| formula | symmetry | case | theory | remark | result | expt. |
|---|---|---|---|---|---|---|
| α-zirconium | - | under uniaxial strain of +2% in the [11-20] direction | PET-OMat-S (machine-learned potential) | - | lowest zone-centre optic mode frequency (negative when imaginary) 55.74 cm^-1 | - |
| BiSbSe3 | - | 2D sheet, both in-plane lattice constants changed by +2% | PET-MAD-S 1.6 (machine-learned potential) | - | lowest zone-centre optic mode frequency (negative when imaginary) 39.20 cm^-1 | - |
| rutile germanium dioxide | P42/mnm, #136 | under uniaxial strain of -1.5% in the [001] direction | PBEsol | - | lowest zone-centre optic mode frequency (negative when imaginary) 145.4 cm^-1; average high-frequency dielectric constant 4.332; zero-frequency electronic refractive index (directional average) 2.081 | unstrained GeO2 (P42/mnm): electronic permittivity 4.4 (along c); unstrained GeO2 (tetragonal, rutile, P42/mnm): refractive index 2.05 |
| zinc aluminate | Fd-3m, #227 | fixed ZnGa2O4 cell | SevenNet-l3i5 (machine-learned potential) | - | lowest zone-centre optic mode frequency (negative when imaginary) 166.2 cm^-1 | - |
| InGa3SeS3 | P3m1, #156 | - | PBE+D3(BJ) | - | lowest zone-centre optic mode frequency (negative when imaginary) 20.86 cm^-1 | - |
| Ti3Ni3Al2 | Pm, #6 | - | PET-OMat-S (machine-learned potential) | - | lowest zone-centre optic mode frequency (negative when imaginary) 69.01 cm^-1 | - |
| Hg4ZnTe5 | I-4m2, #119 | - | Stillinger-Weber (force field) | - | lowest zone-centre optic mode frequency (negative when imaginary) 28.87 cm^-1 | - |
| Ga4As3P | P-43m | on the lattice of In4As3P | PBE | doubtful | lowest zone-centre optic mode frequency (negative when imaginary) 82.62 cm^-1 | - |
| SnSiC2 | P-4m2, #115 | - | rSCAN | - | lowest zone-centre optic mode frequency (negative when imaginary) 241.3 cm^-1 | - |
| MgNi2O3 | P-3m1, #164 | under biaxial strain of -3% in the (0001) plane, other dimensions fixed | PET-OMat-S (machine-learned potential) | - | lowest zone-centre optic mode frequency (negative when imaginary) 175.9 cm^-1 | - |
| HfIrSi | P-62m | - | PBEsol | - | lowest zone-centre optic mode frequency (negative when imaginary) 59.32 cm^-1 | - |
| ZnSc2O4 | Fd-3m, #227 | - | SevenNet-l3i5 (machine-learned potential) | - | lowest zone-centre optic mode frequency (negative when imaginary) 109.9 cm^-1 | - |
| Ga5PAsSb3 | R3m, #160 | - | PET-OMat-S (machine-learned potential) | - | lowest zone-centre optic mode frequency (negative when imaginary) 34.35 cm^-1 | - |
| cadmium iodide | - | 2D sheet, both in-plane lattice constants changed by -1.5% | SevenNet-0 (machine-learned potential) | - | lowest zone-centre optic mode frequency (negative when imaginary) 44.13 cm^-1 | - |
| Al2PAs | R3m | -1% biaxial strain in the (0001) plane | PBEsol | - | lowest zone-centre optic mode frequency (negative when imaginary) 84.21 cm^-1; average high-frequency dielectric constant 8.869 | - |
| Sc5InN6 | C2/m, #12 | - | PBEsol | - | lowest zone-centre optic mode frequency (negative when imaginary) 124.9 cm^-1 | - |